Computed values

compound; symmetry; functional; remark; result; experimental value
hexagonal LaPRh; P6₃/mmc; PBEsol; -; mean atomic volume 20.0 Å3/atom; -
pyrite-type platinum diphosphide; -; r2SCAN; -; "shear modulus 133 GPa; elastic modulus (E) 324 GPa"; -
tetragonal C₃NbNiSc; P4/nmm; r2SCAN; -; E_form -0.45 eV/atom; -
La2(CN2)3; C2/m; r2SCAN; without LO-TO splitting; maximum zone-center phonon frequency (no LO-TO splitting) 2063 cm-1; La2(CN2)3 (C2/c): highest zone-centre phonon 2029 cm⁻¹ (powder, FT-IR in KBr pellet)
Mn2SbN3; Cmc21; r2SCAN+rVV10; -; "max. atomic moment 3.77 μ_B; magnetisation μ_0M 0.00 T; lowest energy among non-FM spin configurations, referenced to FM -241 meV per magnetic atom"; -
trigonal Be₄S₅Zn; P3m1; HSE06; -; net magnetic moment μ 0.00 Bohr magnetons per atom; -
triclinic CrMgO₆Ti₂; P1; r2SCAN+U; -; "density 4.36 g cm⁻³; energy above the lowest-energy combination of other phases 28 meV per atom"; -
Ra2PbTeO6; R-3; HSE06; -; calculated min. direct gap 4.03 eV; -
monoclinic Ac₂LuO₆W; P2₁/c; r2SCAN+U; -; E_form -3.30 eV/atom; -
monoclinic CoO₆SbSr₂; C2/m; r2SCAN+U; -; mean atomic volume 12.4 Å3/atom; -
trigonal Fe₅InO₉; P321; r2SCAN; -; calculated min. direct gap 1.57 eV; -
LuRh4Zn3; Cmmm; PBE; -; E_form -0.53 eV/atom; -
CsInSn2Se6; P1; r2SCAN; -; E_form -0.74 eV/atom; -
EuRh2Be2; I4/mmm; PBE; -; net magnetic moment μ 0.00 Bohr magnetons per atom; -
rhombohedral germanium telluride; -; r2SCAN+D4; -; density 5.94 g cm⁻³; density 6.17 g/cm³ (single crystal, 298 K)
CaCu3Ti4O12; Im-3; r2SCAN; -; calculated min. direct gap 1.29 eV; smallest direct gap 2.2 eV (powder, optical absorption at room temperature)